DFT results

Be3N2 [Ia-3, No. 206] by the RPA on the rivals' mixture (on r2SCAN's orbitals) → energy above the mixture of competing phases (RPA) -1200 meV/atom
Sb4As2Te3 [R-3m] by r2SCAN+D4 → net magnetic moment μ 0.00 μB per atom
Fe2Be13B [R-3m, No. 166] by r²SCAN → formation energy -0.07 eV/atom
Cu3O4 [P2_1/c, No. 14] by r²SCAN (remark: the magnetic order is undecided) → net magnetic moment μ 0.11 μB per atom
Sr5C2Te [Cm, No. 8] by r²SCAN (remark: the magnetic order is undecided) → largest atom-resolved magnetic moment 0.12 μ_B, saturation magnetisation μ_0M_s 0.02 T, magnitude of the spin polarization at the Fermi level 22 %
La5Fe2Nb2Si2N7 [I4/mmm], double counting: fixed, bands: r2scan, kelvin: 600 by r2SCAN+DMFT at 600 K with a fixed double counting, paramagnetic → Eg (DMFT, paramagnetic) 0.0 eV, largest dynamically screened local magnetic moment along a single axis in the paramagnetic phase (DMFT) 0.90 μ_B, largest equal-time local moment ⟨m_z²⟩^(1/2) from dynamical mean-field theory (DMFT) 1.94 μ_B
Hf2NbO6 [P2_1/c, No. 14] by r²SCAN → volumetric mass density 8.16 g/cm^3, signed distance to the hull of all other phases (positive above) 69 meV/atom, cohesive energy 7.42 eV/atom
AlW3N5 [Pmn2_1, No. 31] by r²SCAN → net magnetic moment μ 0.00 μB per atom
RbV2F6 [Imma, No. 74] by r²SCAN → net magnetic moment μ 0.56 μB per atom
TiMn [Pm-3m, No. 221] by r²SCAN → K0 85 GPa
CdGeAs2 [P-4m2, No. 115] by r²SCAN → modulus of rigidity (G) 26 GPa, elastic modulus (E) 69 GPa [experimental value: CdGeAs2 (I-42d): shear modulus = 29.5 GPa, Young's modulus = 74 GPa]
Co4Zn5 [I4/mmm, No. 139] by r²SCAN → volumetric mass density 8.44 g/cm^3, cohesive energy 2.88 eV/atom, density of states at the Fermi energy 0.724 per eV per atom
LaMg3N3 [I4_132, No. 214] by r²SCAN → theoretical band gap 1.10 eV
As2Te3 [Cmc2_1, No. 36] by r2SCAN+D4 → formation energy 0.07 eV/atom [experimental value: As2Te3 (C2/m): formation enthalpy = -37.656 kJ/mol, or -0.078056 eV/atom (298.15 K)]
BaCaPtAs2 [P6_3mc, No. 186] by r²SCAN → formation energy -1.08 eV/atom
Sr2Gd2Lu2NiTe5 [Cm, No. 8] by r²SCAN → volumetric mass density 6.80 g/cm^3, cohesive energy 4.43 eV/atom, density of states at the Fermi energy 0.174 per eV per atom
Na3Ni7Al6O24 [Amm2, No. 38] by HSE → largest atom-resolved magnetic moment 2.10 μ_B, saturation magnetisation μ_0M_s 0.08 T
GeSbAsSe5 [Pna21] by r2SCAN+rVV10 → average volume per atom 26.6 A^3/atom
LaRhWO6 [P21/m], no spin by r²SCAN → average volume per atom 13.1 A^3/atom
VO [C2/m, No. 12] by r2SCAN+DMFT at 600 K, paramagnetic → largest equal-time local moment ⟨m_z²⟩^(1/2) from dynamical mean-field theory (DMFT) 2.48 μ_B, largest dynamically screened local magnetic moment along a single axis in the paramagnetic phase (DMFT) 2.10 μ_B, PM-phase electronic gap within DMFT 0.0 eV
Ta2MoC2 [P4/m, No. 83] by r²SCAN → formation energy -0.49 eV/atom
ramsdellite-type TiO2 by DD-r2SCANH → theoretical band gap 4.50 eV [experimental value: TiO2 (tetragonal): band gap = 3.1 eV]
Ba2MoN2 [Cmcm, No. 63] by r²SCAN → average volume per atom 23.0 A^3/atom
CaCePaO5F [Cm, No. 8] by AFQMC on the volume (with the RPA's size correction) → volume from auxiliary-field quantum Monte Carlo 13.16 A^3/atom, AFQMC volume correction -1.1 %, AFQMC bulk modulus 167 GPa
ZnSbCl7 [C2/m] by r2SCAN+rVV10 → volumetric mass density 3.37 g/cm^3, signed distance to the hull of all other phases (positive above) 50 meV/atom, cohesive energy 2.55 eV/atom
sigma-Ni2P2O7 by r2SCAN+U → net magnetic moment μ 0.00 μB per atom
KSiC11NF6 [Pm, No. 6] by r2SCAN+rVV10 → modulus of rigidity (G) 61 GPa, elastic modulus (E) 153 GPa
CaPtOF2 [Pmn2_1, No. 31] by r²SCAN → volumetric mass density 7.24 g/cm^3, signed distance to the hull of all other phases (positive above) 92 meV/atom, cohesive energy 5.13 eV/atom, density of states at the Fermi energy 0.03 per eV per atom
BaV4O6 [P4/mmm, No. 123], double counting: following, bands: r2scan, kelvin: 600 by r2SCAN+DMFT at 600 K, paramagnetic → Eg (DMFT, paramagnetic) 0.0 eV, DMFT local moment m_loc on long timescales 0.77 μ_B, equal-time local moment from DMFT 1.87 μ_B
ScGaHfO5 [Pnma, No. 62] by r2SCAN+rVV10 → net magnetic moment μ 0.00 μB per atom
MnTiO3F [Cc, No. 9] by r2SCAN+U → volumetric mass density 4.38 g/cm^3, signed distance to the hull of all other phases (positive above) 14 meV/atom
Zr2PtSb4 [P21/m] by PET-MAD, harmonic, on a structure that the potential relaxed and DFT didn't → lowest zone-center optical phonon frequency (MLIP, imaginary shown as negative) 39 cm-1, MLIP highest zone-center phonon frequency without the non-analytical correction 224 cm-1, lowest phonon frequency at cell-doubling wavevectors from a machine-learning potential (negative if imaginary) 20 cm-1, most negative phonon frequency (MLIP, 0 if no imaginary modes) 0 cm-1, highest phonon wavenumber calculated with a machine-learning force field 224 cm-1, average vibrational frequency calculated with a machine-learned force field 128 cm-1